[hybrid DFT (HSE06)] In3P2Sb [I-4m2], (100) face, 10.8 Å slab: computed band gap = 1.2 eV
[hybrid DFT (HSE06)] CdO [Fm-3m] (remark: doubtful: the step to a band edge, which was taken from another method's bands, may not hold here): computed band gap = 0.8 eV [measured: band gap 0.84 eV (100 K, thermoreflectance)]
[PBE0@PBE] orthorhombic SeSn [Pnma], sheet, 2 layers thick: computed band gap = 1.9 eV [measured: SeSn (alpha phase monolayer, staggered black-phosphorus type, Pnma): band gap 2.12 eV (monolayer, film, 4.2 K, scanning tunneling spectroscopy)]
[r2SCAN+SOC] LaAgAl3 [I4mm], (100) surface, 6.6 Å film: computed band gap = 0.0 eV
[HSE06@PBE] rutile SnO2 [P42/mnm], (100) surface, 9.5 Å film: computed band gap = 3.0 eV [measured: SnO2 (P42/mnm): band gap 3.6 eV (n-type)]
[revPBE] WMo6 [C2/m], (100) surface, 9.0 Å film: computed band gap = 0.0 eV
[hybrid DFT (HSE06)] LaYSc2O6 [Cm], (010) surface, 6.9 Å film: computed band gap = 3.9 eV
[DFT (PBEsol)] AlCTa2 [R-3m], (11-20) face, 6.2 Å slab: computed band gap = 0.0 eV [measured: bulk AlCTa2 (211 MAX phase, P63/mmc): band gap 0 eV (a metal, no gap)]
[r2SCAN+D3(BJ)] Sb4Se3Te3 [C2/m]: computed band gap = 0.0 eV [measured: Sb2Se1.5Te1.5 (alloy): optical gap 0.09 eV (optical properties)]
[PBE0@PBE] CaO2Pb [Pmma], (100) face, 4.9 Å slab: computed band gap = 3.8 eV
[PBE0+D3(BJ)] BaO6SrTi2 [R3m]: computed band gap = 4.4 eV [measured: Ba0.5Sr0.5TiO3 (alloy, Pm-3m): optical gap 3.2 eV (film, spin-coated at 8000 rpm on Si, annealed at 850 C, Tauc plot from reflectance)]
[DFT (PBEsol)] CuPdSn2 [Pnnm], (010) face, 14.1 Å slab: computed band gap = 0.0 eV